r2SCAN predicts that a (010)-oriented surface of Nb4V2Si5 in Ibam has a work function of 4.29 eV.

r²SCAN+rVV10 gives Sc2TlC in P6_3/mmc a formation energy of -0.66 eV per atom.

PBEsol predicts that ScMo in Pm-3m has a volume of 17.5 Å³ per atom.

r²SCAN+U gives Y2MnFeO6 in P2_1/c a largest atomic moment of 3.89 μB, a magnetisation of 0.00 T and a lead of parallel spins over the best other order of -80 meV per magnetic atom.

r2SCAN gives Li3YSb2 in P-3m1 a net magnetic moment of 0.00 μB per atom.

r2SCAN predicts that Cu3GeS4 in I-42m has a density of 4.52 g/cm³, an energy above competing phases of -18 meV/atom, a cohesive energy of 3.84 eV/atom and a states at Fermi level of 0.59 per eV per atom.

HSE06 gives tetragonal spinel ZnMn2O4 a theoretical band gap of 3.02 eV. In experiments on it, the band gap is 1.7 eV (spinel, p-type).

r²SCAN, from the Fermi surface predicts that NaTc3As2 in C2/m has a mean plasma frequency of 3.23 eV.

r²SCAN+rVV10 predicts that BiIrS in P2_13 has a formation energy of -0.36 eV per atom.

r2SCAN gives SrAgAs in P6_3/mmc a volume of 24.9 Å³ per atom. As measured, it has a volume of 24.55 Å³/atom (diffraction).

r²SCAN+rVV10 predicts that TlCuPSe3 in P21/c has a shear modulus of 14 GPa and a Young's modulus of 35 GPa.

a photodiode's simulation (drift-diffusion, with HSE06's gap and carriers and r²SCAN+rVV10's spectrum) predicts that CdP2 in Pna2_1 has a bandwidth-efficiency product of 0.00 GHz.

r²SCAN, of the electrons alone, at long wavelengths predicts that Cu3ScSe3 in R-3 has a birefringence of 0.340 and a refractive index of 3.459.

r2SCAN predicts that BaCo2Ge2 in I4/mmm has a largest atomic moment of 1.30 μB, a magnetisation of 0.00 T, a size of the spin polarisation at Fermi level of 0.00 % and a lead of parallel spins over the best other order of -26 meV per magnetic atom.

r2SCAN predicts that a (01-15)-oriented surface of Ba3CaO4 in R-3c (remark: perhaps lowered by a distortion) has a surface energy of 0.31 J/m².

r2SCAN predicts that ε-Fe2N-type W2C has a shear modulus of 176 GPa and a Young's modulus of 454 GPa. Measurements on it find a Young's modulus of 444 GPa (polycrystal, extrapolated to zero porosity from the density dependence).

DD-RSH-CAM with spin-orbit coupling gives Ga2SiS in I-42d a theoretical band gap of 2.11 eV.

r2SCAN gives a (011)-oriented surface of Ti5GeSi2 in Cmcm a work function of 3.92 eV.

DD-r²SCANH with spin-orbit coupling predicts that chalcopyrite AgAlS2 has an excess of the least direct gap over the band gap by DD-r2SCANH of 0.00 eV.

HSE06+D3 gives ZnIn2Se4 in P-3m1 a volume of 25.3 Å³ per atom. In experiments on ZnIn2Se4 (I-4), the volume is 26.60 Å³/atom (diffraction).

AMSET without the carriers' screening of phonons (r²SCAN's bands fitted to HSE06's, with spin-orbit coupling) gives PbSiO3 in R-3 a mobility of electrons at 900 K by AMSET of 3 cm²/(V s), a peak power factor with electrons at 900 K by AMSET of 6.6 μW/(cm K²), a Seebeck coefficient with 10¹⁹ electrons per cm³ at 900 K by AMSET of -520 μV/K, a peak figure of merit with electrons at 900 K for an assumed lattice of 0.47, a mobility of electrons at 900 K by AMSET along the second-best axis of 3 cm²/(V s) and a rate at which polar phonons scatter electrons in the pure crystal at 900 K of 520.1 per ps.

r2SCAN gives the (20-21) surface of OsAl3 in P63/mmc a work function of 4.18 eV.

HSE06 with spin-orbit coupling where it matters, averaged at 300 K, over all directions predicts that spinel CdAl2S4 has a mean hole mass in HSE06 of 0.97 mₑ.

r²SCAN+DMFT at 600 K with a fixed double counting gives Fe3Ni5 in Cmmm a resistivity's change with a tenth of the assumed scattering rate of 6 %, a paramagnet's power factor at 600 K by DMFT of 1.1 μW/(cm K²) and a paramagnet's electronic thermal conductivity at 600 K by DMFT of 17.8 W/(m K).